Computed values

Task: estimate the MACE-MPA-0 (machine-learned potential) result for monoclinic CoPtPd2Si4 [Pm] (-0.75% [001] uniaxial strain).
Answer: V/N 14.1 Å^3/atom

Task: estimate the DFT-PBEsol result for orthorhombic ordered Cd0.5Zn0.5S0.5Se0.5 [Pmm2] (under biaxial strain of +0.75% in the (100) plane).
Answer: strain energy 0.743 meV/atom and direction-averaged in-plane stress σip (positive for tension) 0.816 GPa

Task: estimate the PET-OMat-S (machine-learned potential) result for LaIr2 [Fd-3m].
Answer: V/N 19.3 Å^3/atom
In experiments on LaIr2 (Fd-3m), the volume is 18.92 Å³/atom (diffraction).

Q: What does Stillinger-Weber (force field) give for rhombohedral ordered Hg0.5Zn0.5S0.5Se0.5 [R3m] (under 4 GPa)?
A: The lowest zone-center optical phonon frequency (negative if imaginary) is 74.93 cm^-1.

Task: estimate the DFT-PBEsol result for trigonal ordered Ga0.25Al0.75N [P3m1] (under biaxial strain of +1.5% in the (0001) plane).
Answer: calculated direct band gap 3.176 eV
As measured, Ga0.25Al0.75N (alloy, wurtzite, P63mc) has a band gap of 5.25 eV (film, 300 K, deep-UV photoluminescence).

Q: What does DFT-PBE give for orthorhombic MnGeO4 [Cmmm] (under biaxial strain of -1% in the (001) plane)?
A: The magnetization M is 0.00 μB/atom.

Task: estimate the DFT-PBE result for a 2D sheet of PbO (uniaxial Δa/a0 = +2%, with a the shortest lattice vector).
Answer: strain energy -0.038 meV/atom and 2D uniaxial stress σ (positive in tension) -0.021 N/m

Q: What does r2SCAN+rVV10 give for SnGeS4 [P-3m1]?
A: The calculated direct band gap is 1.328 eV.

Task: estimate the PET-OMat-S (machine-learned potential) result for PdFe [R-3m].
Answer: formation energy per atom 0.00 eV/atom

Task: estimate the DFT-PBEsol result for perovskite KMgF3 [Pm-3m] (+3% biaxial strain in the (001) plane, other dimensions held).
Answer: strain energy 10.71 meV/atom and direction-averaged in-plane stress σip (positive for tension) 4.471 GPa

Q: What does PET-MAD-S 1.6 (machine-learned potential) give for CuPt-ordered GaAs0.5Sb0.5 (remark: without LO-TO splitting)?
A: The highest phonon wavenumber at q = 0 (without LO–TO splitting) is 252 cm^-1.

Task: estimate the DFT-PBEsol result for hexagonal HfSiC2 [P63mc] (under biaxial strain of +0.5% in the (10-10) plane).
Answer: lowest zone-center optical phonon frequency (negative if imaginary) 44.53 cm^-1

Task: estimate the DFT-PBEsol result for orthorhombic HfVRe [Imma] (+4.5% shear, axes [001] and [100]).
Answer: electronic DOS in a window of about ±0.2 eV centered on the Fermi energy 0.517 states/eV per atom, strain energy 10.90 meV/atom and shear stress σs 4.790 GPa

Q: What does DFT-PBE give for monoclinic La2YLuO6 [Pm] (-3% [100] uniaxial strain)?
A: The strain energy is 4.598 meV/atom and the uniaxial stress (tension positive) is -3.159 GPa.

Task: estimate the DFT-PBEsol result for wurtzite ZnO.
Answer: V/N 11.8 Å^3/atom
When it is measured, the volume is 11.90 Å³/atom (293 K, diffraction).

Task: estimate the AM05 result for cubic perovskite RbCdF3 (constrained to the CsCdF3 lattice).
Answer: calculated energy gap 3.14 eV

Q: What does WC give for tetragonal ordered Hf0.5Zr0.5O2 [I41/a]?
A: The calculated direct band gap is 4.203 eV.

Q: What does DFT-PBEsol give for In2GaAlO6 [R3]?
A: The formation energy per atom is -2.01 eV/atom.

Q: What does DFT-r2SCAN give for rhombohedral MnCoNi6 [R-3m] (remark: doubtful: it includes the strain energy of another functional's geometry)?
A: The formation energy per atom is 0.01 eV/atom.

Task: estimate the DFT-PBEsol result for Cu2AlGaS4 [I-4].
Answer: V/N 18.2 Å^3/atom

Q: What does Vashishta (force field) give for 4H-SiC (under 2 GPa)?
A: The V/N is 10.2 Å^3/atom.
Measurements on SiC (R3m) at ambient pressure find a volume of 10.33 Å³/atom (diffraction).

Task: estimate the DFT-PBE result for cubic Dy4MnAl12 [Im-3m].
Answer: lattice constant a 8.626 Å

Q: What does EAM (force field) give for tetragonal MoFe2Al [I4/mmm] (remark: doubtful)?
A: The isotropic shear modulus μ (Hill approximation) is 55.04 GPa, the Young's modulus (Voigt–Reuss–Hill average) is 146.8 GPa, the Poisson's ratio (Hill) is 0.333, the aggregate compressional wave velocity VP is 5.556 km s⁻¹, the vt (polycrystal) is 2.779 km s⁻¹ and the Debye temperature ΘD from the average sound velocity is 388.2 K.

Q: What does CHGNet 0.3.0 (machine-learned potential) give for tetragonal ordered ZnS0.5Se0.5 [P-4m2] (+2% biaxial strain in (001), no Poisson relaxation)?
A: The strain energy is 4.385 meV/atom and the direction-averaged in-plane stress σip (positive for tension) is 1.885 GPa.

Task: estimate the DFT (LDA) result for rhombohedral MgPbSe2 [R-3m].
Answer: isotropic shear modulus μ (Hill approximation) 33.87 GPa, Young's modulus (Voigt–Reuss–Hill average) 86.19 GPa, elastic modulus C11 101.5 GPa, elastic modulus C12 37.86 GPa and elastic modulus C13 46.94 GPa

Q: What does DFT-PBEsol give for AuCu3-type ScIn3 [Pm-3m]?
A: The V/N is 22.0 Å^3/atom.
In experiments on it, the volume is 22.18 Å³/atom (diffraction).

Q: What does DFT-PBE give for trigonal IrTe2 [P-3m1]?
A: The electronic DOS in a window of about ±0.2 eV centered on the Fermi energy is 0.585 states/eV per atom and the Fermi velocity averaged over the Fermi surface is 5.926 10⁵ m/s.

Q: What does PET-OMat-S (machine-learned potential) give for cubic ordered Cd0.75Zn0.25Se [P-43m] (constrained to the Cd3ZnS4 lattice) (remark: without LO-TO splitting)?
A: The highest phonon wavenumber at q = 0 (without LO–TO splitting) is 241 cm^-1.

Q: What does DFT-PBE give for rhombohedral Sb2RuFeO6 [R3] (remark: doubtful)?
A: The degree of spin polarisation around EF is 33.70 %.

Task: estimate the DFT-PBE result for trigonal CaCd2P2 [P-3m1] (remark: without LO-TO splitting).
Answer: highest phonon wavenumber at q = 0 (without LO–TO splitting) 242 cm^-1

Task: estimate the DFT-PBE result for monoclinic ordered In0.4Al0.6P0.4As0.6 [Cm] (+1.6% [001] uniaxial strain).
Answer: strain energy 2.184 meV/atom and uniaxial stress (tension positive) 1.794 GPa

Q: What does DFT-PBE give for tetragonal GeBi2S2Te2 [I-4m2]?
A: The V/N is 28.7 Å^3/atom.